Simulation summary

HSE06@PBE predicts that HfSnSr2O6 (P4/mmm) (at 8 GPa) has a calculated band gap of 4.96 eV.
MACE-MPA-0 (machine-learned potential) gives Zn2CdMgO4 (P1) a volume of 14.0 Å³ per atom.
DFT (PBE) gives AlInSc2N4 (Cmmm) (remark: doubtful) an electron effective mass of 0.28 electron masses.
RPBE gives Pd6FeMn (P4/mmm) (-1.5% equibiaxial strain in (001)) a density of states within about 0.2 eV of the Fermi level of 0.666 states/eV per atom, a spin polarisation near the Fermi level of -24.11 % and a largest spin moment on one atom of 4.007 μB.
DFT (PBEsol) gives In4P3As (Cm) (+1% equibiaxial strain in (010)) a volume of 26.4 Å³ per atom.
DFT-LDA predicts that ScLaO3 (C2/m) (at 12 GPa) (remark: doubtful) has an electron effective mass of 1.27 electron masses.
optB88-vdW predicts that TiPtSi2 (Pmn21) (+1.5% biaxial strain in the (001) plane) has a density of states within about 0.2 eV of the Fermi level of 0.446 states/eV per atom.
SevenNet-0+D3(BJ) (machine-learned potential) gives AlGaAsSb (P3m1) (uniaxial strain ε = -1% along [1-100]) an energy relative to the unstrained cell of 0.468 meV/atom and a uniaxial stress, positive in tension of -0.581 GPa.
PBE+D3(BJ) gives In5Ga3Se5S3 (Pm) (+3% biaxial strain in the (001) plane, other dimensions held) an energy relative to the unstrained cell of 13.23 meV/atom and a mean in-plane stress, positive in tension of 2.581 GPa.
DFT (PBE) predicts that an isolated sheet of TiHf3S8 (under an in-plane biaxial strain of +2%) has a calculated smallest direct gap of 0.753 eV.
MACE-MPA-0+D3(BJ) (machine-learned potential) predicts that Cd4HgSe5 (P3m1) (P3m1 order with 10% unlike pairs) has a formation energy of -0.50 eV per atom.
DFT (PBE) predicts that GaAlSc4N6 (C2) (at the lattice parameters of Sc4AlInN6) has a hole mass (harmonic mean over directions) of 0.462 m_e.
DFT (PBE) gives an isolated sheet of ScBi2SbTe6 (remark: doubtful) an electron effective mass of 0.24 electron masses.
When Cr2CGe (P63/mmc) is measured, the band gap is 0 eV (Cr2AlC type, a metal, no gap). DFT (PBE) gives MAX-phase Cr2CGe a calculated band gap of 0.00 eV.
When TaC (Fm-3m) is measured, the volume is 11.04 Å³/atom (diffraction). DFT-LDA predicts that zinc-blende TaC has a volume of 13.6 Å³ per atom.
r2SCAN+D3(BJ) predicts that GaB5N6 (P-62m) (remark: doubtful) has an electron effective mass of 0.72 electron masses.
DFT-LDA predicts that InSbSeTe2 (R3m) has a formation energy of -0.25 eV per atom.
PET-OMat-S (machine-learned potential) predicts that Fe2ScAlO6 (R3) has a lowest optical phonon at the zone centre (negative if imaginary) of 185.2 cm⁻¹.
PBE0@PBE gives moschelite (HgI) a calculated smallest direct gap of 3.274 eV.
optB88-vdW predicts that TaNbRu2 (P4/mmm) (+1.6% biaxial strain in the (001) plane, other dimensions held) has a density of states within about 0.2 eV of the Fermi level of 0.962 states/eV per atom, a mean Fermi velocity of 3.546 10⁵ m/s and a mean in-plane stress, positive in tension of 8.055 GPa.
PET-MAD-S 1.6+D3(BJ) (machine-learned potential) gives Bi2Sb4Se2Te7 (Cm) a bulk modulus of 29 GPa.
Experiment gives FeCo (Pm-3m) a saturation moment per atom of 2.42 μB (ordered alloy). DFT (PBE) predicts that FeCo (R-3m) has a magnetic moment of 0.00 μB per atom.
rev-vdW-DF2 predicts that Ti2TaWRu4 (P4/mmm) has a density of states within about 0.2 eV of the Fermi level of 1.228 states/eV per atom.
DFT (PBEsol) predicts that TiSO5 (Pnma) has a longest distance from S to its first shell of neighbours of 1.482 Å.